{"compound": "RuSrO3", "space_group": "Cmmm", "method": "DFT-HSE06", "computed energy band gap [eV]": 0.0, "experimental value": "RuSrO3 (Pnma): band gap 0 eV (a metal, no gap)"}
{"compound": "KPtAtO6", "space_group": "P312", "method": "DFT-r2SCAN", "computed energy band gap [eV]": 1.1}
{"compound": "HfTaMoO6", "space_group": "P-31c", "method": "DFT-HSE06", "computed energy band gap [eV]": 3.0}
{"compound": "Ti4CoTe8", "space_group": "C2/m", "method": "r2SCAN+rVV10", "computed energy band gap [eV]": 0.0}
{"compound": "TcFr3O3", "space_group": "P2_1/m", "method": "DFT-HSE06", "computed energy band gap [eV]": 2.2}
{"compound": "Sn2Ag3Ge3P6", "space_group": "I-43m", "method": "GW (G0W0@r2SCAN)", "computed energy band gap [eV]": 0.6}
{"compound": "hexagonal Y(OH)3", "space_group": "P63/m", "method": "GW (G0W0@r2SCAN)", "computed energy band gap [eV]": 6.7}
{"compound": "IrS2", "space_group": "Pnma", "method": "DFT-HSE06", "computed energy band gap [eV]": 1.1, "experimental value": "band gap 0.9 eV (powder, 300 K, optical absorption)"}